When IrRhCuGa [F-43m] is calculated with PET-OMAD-S (machine-learned potential), the formation energy per atom is -0.27 eV per atom.
We ran HSE06 on TiTaB₂ [Amm2] and found that its theoretical energy gap is 0.00 eV.
When PdCuAl₂ [Fm-3m] is calculated with HSE06, the mean density of states in a window of roughly ±0.2 eV centred on EF is 0.167 states/eV per atom and the mean magnitude of the group velocity on the Fermi surface is 14.66 10⁵ m/s.
When Nb₆PtGa [Pm-3] is calculated with r²SCAN+SOC, the mean density of states in a window of roughly ±0.2 eV centred on EF is 1.359 states/eV per atom.
We ran PBEsol on ScV₂B₆ [P6/mmm] and found that its single-crystal elastic constant C33 is 441.1 GPa, its single-crystal elastic constant C44 is 246.4 GPa, its ν_VRH is 0.141, its longitudinal sound speed in the polycrystalline material is 11.17 km s⁻¹, its polycrystalline shear wave velocity is 7.223 km s⁻¹ and its Debye temperature ΘD from the average sound velocity is 1167 K.
When CaBiSbF₈ [Cm] is calculated with DD-RSH-CAM, the theoretical Eg (direct) is 8.450 eV.
We ran TPSS on cubic perovskite BaMoO₃ (under biaxial strain of +2.4% in the (001) plane) and found that its cell volume per atom is 13.7 Å³ per atom.
We ran PBEsol+DMFT on BaSrPd₄Sn₄ [P-1] and found that its maximum long-time d-shell magnetic moment in the paramagnetic phase is 0.017 Bohr magnetons, its instantaneous d-shell moment (maximum over sites) is 0.629 Bohr magnetons and its mass enhancement factor is 1.006.
When YFI₂ [P6₃/mmc] (under biaxial strain of -1.5% in the (11-20) plane) is calculated with HSE06+D3, the cell volume per atom is 28.0 Å³ per atom.
When Rb₅ClI₄ [Immm] is calculated with PET-MAD-S 1.6 (machine-learned potential), the formation energy per atom is -1.92 eV per atom.
We ran HSE06 on MgHgTe₂ [P-4m2] and found that its theoretical energy gap is 1.36 eV.
We ran PBEsol on AuInSn₂ [P4/mmm] and found that its GH is 10.46 GPa, its VRH Young's modulus is 29.57 GPa, its single-crystal elastic constant C11 is 71.87 GPa, its single-crystal elastic constant C12 is 52.77 GPa, its single-crystal elastic constant C13 is 50.31 GPa and its single-crystal elastic constant C33 is 65.41 GPa.
We ran HSE06 on Pb2SSe [R-3m] and found that its theoretical energy gap is 0.85 eV. In experiments on PbS0.5Se0.5 (alloy, Fm-3m), the band gap is 0.33 eV (300 K).
When MgZr₂Rh [P4mm] ([110] axis strained by +1.5%, remaining dimensions unchanged) is calculated with WC, the mean density of states in a window of roughly ±0.2 eV centred on EF is 0.528 states/eV per atom and the mean magnitude of the group velocity on the Fermi surface is 3.858 10⁵ m/s.
When NbBSe [R-3m] ([1-100] axis strained by +1.5%, remaining dimensions unchanged) is calculated with rev-vdW-DF2, the theoretical energy gap is 0.00 eV.
We ran HSE06 on LiRuBi₂O₆ [R3] (remark: not the ground state) and found that its largest local magnetic moment (spin contribution) is 1.744 Bohr magnetons.
When LiAuP₂ [C2/m] is calculated with r2SCAN, the formation energy per atom is -0.41 eV per atom.
When Cs₂FeGeTe₄ [I-42m] is calculated with PET-OMat-S (machine-learned potential), the GH is 10.79 GPa, the VRH Young's modulus is 25.64 GPa, the single-crystal elastic constant C11 is 24.85 GPa, the single-crystal elastic constant C12 is 4.32 GPa, the single-crystal elastic constant C13 is 3.57 GPa and the single-crystal elastic constant C33 is 58.86 GPa.
We ran HSE06 on Ti2MoAu [Fm-3m] and found that its lowest zone-center optical phonon frequency (negative if imaginary) is 166.3 1/cm.
We ran r2SCAN on Zn₃SSe₂ [Cmc2₁] and found that its cell volume per atom is 21.6 Å³ per atom.
When NbTiMo₄ [Cmmm] is calculated with PBEsol, the cell volume per atom is 15.6 Å³ per atom.
When BaSrIn₄O₈ [Pm] is calculated with PBEsol, the orientationally averaged electronic relative permittivity εr,∞ is 4.274 and the n_avg (long-wavelength limit, mean over directions) is 2.067.
We ran WC on SrPt2Hg3 [P6/mmm] (on the lattice of SrPt2Zn3) and found that its mean density of states in a window of roughly ±0.2 eV centred on EF is 0.385 states/eV per atom.
When NbMo₂C₂ [R-3m] is calculated with r²SCAN+SOC, the formation energy per atom is -0.32 eV per atom.